Simulation summary

- EuIr<sub>4</sub>Al<sub>8</sub> [I4/mmm]: PBE+U volume per atom 16.2 Å3/atom
- SrAgSeF [P4/nmm]: PET-MAD-S 1.6 (machine-learned potential) volume per atom 20.3 Å3/atom
- In<sub>2</sub>PSb [R3m], under an applied pressure of 4 GPa: MACE-MPA-0 (machine-learned potential) volume per atom 29.0 Å3/atom
- Fe2P-type palladium silicide, under an applied pressure of 2.5 GPa: PBE volume per atom 14.3 Å3/atom; vs measured: Pd2Si (P-62m) at ambient pressure: volume = 13.94 Å³/atom (diffraction)
- GaAl<sub>4</sub>Sb<sub>5</sub> [R3m]: PBE volume per atom 30.4 Å3/atom
- β-AuCd: PET-OMat-S (machine-learned potential) volume per atom 19.5 Å3/atom; vs measured: volume = 18.30 Å³/atom (diffraction)
- In<sub>2</sub>NP [P3m1]: PBEsol volume per atom 20.1 Å3/atom
- RuCoNiSi<sub>6</sub> [P3m1]: PBEsol volume per atom 13.4 Å3/atom